Simulation summary

crystal & symmetry & system & measured & theory & result \\
\hline
PbHo5Te4 & I4/m & - & - & r2SCAN+rVV10 & density 8.97 g/cm³; energy above competing phases 8 meV/atom; states at Fermi level 0.40 per eV per atom \\
(011) PbAl$_{2}$S$_{4}$ surface & No. 66 & - & - & r2SCAN+rVV10 & ionization energy 6.86 eV \\
Sr$_{2}$LuRuO$_{6}$ double perovskite & - & - & - & r2SCAN, with HSE06's ε∞ & highest vibration at Γ, with the longitudinal shift 765 cm⁻¹; static birefringence 0.22 \\
(001) KNbAs$_{2}$O$_{8}$ surface & No. 14 & - & - & r²SCAN & surface energy 0.29 J/m² \\
RhTe$_{6}$I$_{3}$ & No. 167 & - & - & HSE06+D3 & volume 31.6 Å³ per atom \\
SrTa$_{2}$Sb$_{2}$O$_{9}$ & No. 139 & - & - & HSE06 & magnetic moment 0.00 μB per atom \\
Y$_{4}$ScMg$_{3}$ & No. 123 & - & - & r2SCAN, with independent particles & film's extinction coefficient k at 193 nm 2.01; film's refractive index n at 193 nm 1.14; thickness for an optical density of 3 at 193 nm 56 nm \\
(110) Ag$_{2}$CdGeSe$_{4}$ surface & No. 33 & - & - & r²SCAN & surface energy 0.30 J/m² \\
Mg$_{2}$SnGeP$_{4}$ & No. 82 & - & - & HSE06 & theoretical least direct gap 2.27 eV \\
carlfriesite (CaTe$_{3}$O$_{8}$) & - & gap: HSE06, wavelength: 589, thickness: 500 & - & r²SCAN & theoretical Kane energy of the transition across the least direct gap 0.00 eV \\
Nb$_{2}$MoRu & No. 225 & - & - & r²SCAN & shear modulus 108 GPa; Young's modulus 282 GPa \\
Sc$_{2}$Sn$_{2}$O$_{7}$ & No. 12 & - & - & r²SCAN & bulk modulus 124 GPa \\
Re$_{3}$Fe & No. 194 & - & - & r²SCAN & formation energy 0.07 eV per atom \\
(010) Cu$_{2}$InS$_{3}$ surface & No. 9 & - & - & r2SCAN+rVV10 & surface energy 0.69 J/m² \\
Ba$_{2}$YInTe$_{5}$ & No. 36 & gap: HSE06, wavelength: 750, thickness: 500 & - & r²SCAN & theoretical Kane energy of the transition across the least direct gap 0.57 eV \\
PtTe$_{2}$ (platinum ditelluride) & No. 164 & - & volume 24.43 Å³/atom (diffraction) & vdW-DF3-opt2 & volume 25.0 Å³ per atom \\
MgHgSe$_{2}$ & No. 115 & - & - & ensemble Monte Carlo (on r2SCAN's valleys corrected by HSE06) & mean velocity of electrons over their first 50 nm at 100 kV/cm 3.14 10⁷ cm/s; drift velocity of electrons at 100 kV/cm 1.01 10⁷ cm/s \\
NaInSe2 & R-3m & (10-14) surface & - & r2SCAN+rVV10 & surface energy 0.39 J/m² \\
Zr$_{3}$ZnN & No. 63 & - & - & r2SCAN+rVV10 & bulk modulus 145 GPa \\
Li$_{2}$MgSiS$_{4}$ & No. 31 & - & - & HSE06 & theoretical least direct gap 4.49 eV \\
Sr2Cu3O5 & Cmmm & - & - & HSE06 & free path beyond which half of the heat is carried at 300 K by the Boltzmann equation in HSE06 14.9 nm; share of the heat-carrying phonons' scattering that is by four-phonon collisions at 300 K by the Boltzmann equation in HSE06 7.1 % \\
Cu$_{3}$ZnV$_{4}$O$_{14}$ & No. 1 & gap: HSE06, wavelength: 589, thickness: 500 & - & r2SCAN+U with independent particles and HSE06's gap, at long wavelengths & long-wave refractive index by independent particles 2.06; long-wave birefringence by independent particles 0.185 \\
Ga$_{4}$Se$_{3}$S$_{2}$ & No. 12 & - & - & anisotropic Eliashberg theory in PBEsol & superconducting temperature by anisotropic Eliashberg theory 1.0 K \\
Li2SrBi2 & P4/nmm & - & - & r2SCAN+rVV10 & magnetic moment 0.00 μB per atom \\